First-principles data

DFT-r2SCAN predicts that MAX-phase AlTi2N (+0.75% equibiaxial strain in (11-20)) has a (11-20) out-of-plane strain of -0.356 %. As measured, C26H10N4S4 (P-1) has a volume of 12.22 Å³/atom (298 K, diffraction). r²SCAN+rVV10 gives C26H10N4S4 in P-1 a volume per atom of 11.5 Å3/atom. MACE-MPA-0 (machine-learned potential) predicts that CoWTaTi in F-43m has an E_f of -0.13 eV/atom. HSEsol predicts that CrMgRbCsH6 in P3m1 (↑↓↑↓ spin stacking of (10-10) planes) (remark: doubtful: it includes the strain energy of another functional's geometry) has a ΔE vs. ferromagnetic start of -2.12 meV per Cr atom. GW (G₀W₀@r²SCAN) predicts that C18H12ClN3O3 in P-1 (at 8 GPa) has a calculated lowest direct band-gap energy E_dir of 3.494 eV. DD-r²SCANH predicts that Cs2NiTe2 in C2/m has a calculated bandgap of 1.63 eV. DFT-PBEsol predicts that NiFe7 in Cmmm (+2.4% equibiaxial strain in (001)) has a calculated bandgap of 0.00 eV. LAK predicts that ordered SrCuSi0.5Ge1.5 in Amm2 has a DOS near EF (about ±0.2 eV) of 0.313 states/eV per atom.